Calculated properties

Experiment gives unstrained W0.5Mo0.5Se2 (alloy, P63/mmc) a smallest direct gap of 1.6 eV (80 K, reflectance). We ran PBE0@PBE on ordered W₀.₅Mo₀.₅Se₂ in P-6m2, #187 (uniaxially strained by -2.25% along [0001], zero transverse strain) and found that its computed smallest direct gap is 2.619 eV.

When gamma TiAl is calculated with DFT-r2SCAN, the volume is 16.1 Å³/atom.

When ordered InP₀.₂₅Sb₀.₇₅ in Pmm2, #25 is calculated with PET-MAD-S 1.6 (machine-learned potential), the bulk modulus is 47 GPa.

When Ge2SiC in P-4m2 (+1% biaxial strain in the (001) plane) is calculated with GFN1-xTB (tight binding), the density of states within about 0.2 eV of the Fermi level is 0.085 states/eV per atom, the energy relative to the unstrained cell is 1.706 meV/atom and the mean in-plane stress, positive in tension is 1.529 GPa.